Calculated properties

At the DFT-HSE06 level, Sn₂ZrSiGe₄ [Pm] shows a calculated energy gap of 0.39 eV.
At the GLLB-SC level, cubic perovskite KMgF3 [Pm-3m] (+3.6% biaxial strain in the (001) plane) shows a calculated smallest direct gap of 12.57 eV.
At the DFT-PBE level, Ta3Mn3Sb2 [Pmm2] shows a first-shell Sb bond distance (max.) of 3.008 Å.
According to DFT-r2SCAN, In₃AlN₄ [Pm] (uniaxially strained by +2% along [100]) has a first-shell In bond distance (max.) of 2.227 Å and a ⟨ε_⊥⟩ of -0.494 %.
According to PET-OMat-S (machine-learned potential), NiLiSe₂S₂ [P2/m] (remark: without LO-TO splitting) has an ω_max(Γ) of 442 cm⁻¹.
At the PBE+D4 level, Li6NBr3 [Fm-3m] shows an E_form of -1.18 eV/atom.
At the DFT-PBEsol level, In2Ga3N5 [R3m] (-1% biaxial strain in the (0001) plane) shows a total energy per atom referenced to zero strain of 2.863 meV per atom and a ⟨σ_∥⟩ (tension positive) of -3.410 GPa.
According to DFT-PBEsol, Fe₄Ni [Fmmm] (+1% isotropic strain within the (001) plane) has a magnetic moment per atom of 1.93 μB per atom. Experimentally, unstrained Fe0.8Ni0.2 (alloy) has a saturation moment per atom of 2.22 μB.
According to DFT-r2SCAN, 2H-silver (-0.75% isotropic strain within the (112̄0) plane) has an atomic volume of 17.2 Å³ per atom. Experimentally, unstrained Ag (P63/mmc) has a volume of 17.81 Å³/atom (diffraction).
At the DFT-r2SCAN level, CoAg3 [Pmmm] shows a magnetic moment per atom of 0.50 μB per atom.
At the SevenNet-0 (machine-learned potential) level, NaMnH₃ [Pm3̄m] (remark: not the ground state) shows a Debye temperature Θ_D from the average sound velocity of 510.5 K.
According to DFT-PBEsol, BiScAl₂O₆ [I4̄2m] has an atomic volume of 10.1 Å³ per atom.